First-principles data

- LiCa4In3 in R-3m: r2SCAN unscreened plasma frequency ω_p from the r²SCAN functional 3.64 eV, r2SCAN resistivity of a square wire of width 8 nm at 300 K 66.3 uOhm cm, phonon contribution to the resistivity at 77 K (Ziman formula, r2SCAN meta-GGA) 8.38 uOhm cm, Drude relaxation time at 300 K 9.5 fs, temperature coefficient of resistivity (TCR) due to electron-phonon scattering at 300 K, calculated with r2SCAN 0.344 % per K, ρ_max/ρ_min over crystal directions in r2SCAN 1.01
- NaSm3Ti2Sb2O14 in P2/c: HSE06 (remark: 4f levels left out) calculated VBM–CBM gap 4.05 eV
- andalusite (Al2SiO5): r2SCAN E_form -3.21 eV/atom; vs lab value: formation enthalpy = -2590.3 kJ/mol (andalusite, 298 K)
- KCd2Br5 in P2_1/m: r2SCAN+rVV10 lowest zone-center optical phonon frequency 28 cm⁻¹, highest Γ-point phonon frequency including LO–TO splitting 230 cm⁻¹
- La4Pd3Te in P63/mmc: r2SCAN+rVV10 bulk modulus K 64 GPa
- LiSrGa4 in P6/mmm: r2SCAN shear modulus μ 25 GPa, modulus of elasticity 63 GPa
- platinum disulphide in P-3m1: r2SCAN r2SCAN electron-phonon coupling constant λ at a doping of 0.05 electrons per atom 0.43, logarithmic moment ω_log of the r2SCAN Eliashberg spectral function at a doping level of 0.05 e⁻/atom 22.5 meV, r2SCAN-based critical temperature for superconductivity in anisotropic theory under n-type doping of 0.05 electrons per atom 1.5 K, r2SCAN superconducting transition temperature at a doping of 0.05 electrons per atom 1.4 K
- Sc3CuO in Cmcm: r2SCAN relative spread of the superconducting gap over the Fermi surface (r2SCAN, with any SOC correction) 40 %, intrinsic London penetration depth 103 nm, ξ_clean (r²SCAN, incl. spin-orbit coupling correction, if any) 106 nm, λ⟨ω²⟩ (r2SCAN, with any SOC correction) 304 meV², α²F-weighted log-average phonon energy from r2SCAN, including any correction for SOC 20.1 meV
- FeV2O6 in C2/c: r2SCAN+U with independent particles and r2SCAN+U's gap, at long wavelengths static birefringence Δn (IPA) 0.190, zero-frequency IPA refractive index n(0) 2.34
- gamma-trisilicon tetranitride: r2SCAN shear modulus μ 274 GPa, modulus of elasticity 640 GPa; vs lab value: shear modulus = 148 GPa (γ, spinel, nanoindentation), Young's modulus = 583.8 GPa (cubic spinel (gamma), ceramic, Brillouin scattering)
- Hg2CdTe2S in I-4m2: HSE06 calculated VBM–CBM gap 0.48 eV
- ordered ZrIn0.8Al0.2 in P4/m: r2SCAN, for the best-conducting or the mean polarisation (remark: above a zero of ε1 at 1.23 eV that is too damped to count) energy of the lowest-lying plasmon mode for the most conducting or the mean polarization 14.52 eV
- Hg3I2 in Fdd2: r2SCAN+D4 density 7.54 g/cc, E_compound − E_competing phases 48 meV per atom
- Hf4CO in P21/c: r2SCAN hyperbolic bandwidth 0.00 eV, chroma C* 3, lightness in CIE L*a*b* colour space 71.2, a* value 3, yellowness (b*) 2, minimum plasma energy over polarizations 2.38 eV
- Sr2Pd3Bi5 in Cmc21: r2SCAN+rVV10 shear modulus μ 22 GPa, modulus of elasticity 59 GPa
- Ti3NbC4 in Pm-3m: r2SCAN bulk modulus K 278 GPa
- Pt2AuZn4 in Cmmm: r2SCAN magnetic moment per atom 0.00 μ_B/atom
- NiRhTeO6 in P4_2nm: r2SCAN bulk modulus K 217 GPa
- Pd6Se in Pnma: r2SCAN density 10.67 g/cc, E_compound − E_competing phases 80 meV per atom, crystal binding energy relative to isolated atoms 3.91 eV/atom, density of states at the Fermi level 0.67 per eV per atom
- Rh2Sn3S3 in R-3: r2SCAN+rVV10 highest principal lattice thermal conductivity (LTC) at 300 K from an r2SCAN phonon BTE calculation 10.83 W m⁻¹ K⁻¹
- BiGe4Te5 in R-3m: r2SCAN Fermi velocity (RMS average) 7.57 10⁵ m/s
- Sm3WO6Cl3 in P6_3/m: HSE06 (remark: 4f levels left out) calculated VBM–CBM gap 4.35 eV
- GdGaO3 in Pnma: Meep, on r2SCAN with the gap of HSE06 wire-grid polarisation extinction ratio for 193 nm light 15.0 dB, WGP transmission T (λ = 193 nm) 36 %
- T2-MgAl2C2, temperature: 300: HSE06 lattice thermal conductivity (LTC) along the highest-LTC direction, HSE06-BTE, 300 K 22.68 W m⁻¹ K⁻¹, orientation-averaged phonon thermal conductivity at 300 K excluding phonon-isotope scattering (BTE with the HSE06 hybrid functional) 20.64 W m⁻¹ K⁻¹, relative weight of the four-phonon channel in the scattering of phonons that carry heat, from HSE06-based Boltzmann transport at 300 K 7.6 %, HSE06 BTE mean free path Λ_50 at 50% thermal conductivity accumulation at 300 K 30.1 nm, lattice thermal conductivity κ_a at 300 K (Boltzmann transport, HSE06 hybrid functional) 22.68 W m⁻¹ K⁻¹, lattice thermal conductivity along the b axis at 300 K from the Boltzmann transport equation with HSE06 22.68 W m⁻¹ K⁻¹
- CaBr4 in P-1: r2SCAN calculated VBM–CBM gap 2.17 eV
- melilite-type Ca2ZnGe2O7: HSE06 E_form -2.23 eV/atom
- La6WO12 in R-3: AMSET without the carriers' screening of phonons (r2SCAN's bands fitted to HSE06's, with spin-orbit coupling) μ_n at 900 K from AMSET 0.0 cm²/Vs, AMSET-calculated power factor (PF) at 900 K, maximised over electron concentration 0.2 μW/(cm K²), n-type Seebeck coefficient S (10¹⁹ cm⁻³, 900 K, AMSET) -585 μV/K, maximum figure of merit zT under electron doping at 900 K using an assumed lattice thermal conductivity 0.02, electron mobility μ_e at 900 K along the second-highest-mobility axis (AMSET) 0.0 cm²/Vs, Fröhlich scattering rate for electrons in the pristine material at 900 K 461.2 per ps
- cadmium indium selenide in I-42m: r2SCAN+rVV10 bulk modulus K 35 GPa
- β-Ga2Se3 in Cc, (010) surface: r2SCAN ionization energy 5.67 eV
- Ga2TeS2 in I4_1md: r2SCAN+rVV10 E_form -0.69 eV/atom
- Ta2Se3 in P2_1/m: r2SCAN cell volume per atom 20.4 Å3/atom
- TaSbO4 in Pnna: HSE06 calculated smallest direct gap 4.19 eV; vs lab value: TaSbO4 (Pna21): band gap = 3.7 eV (powder, diffuse reflectance)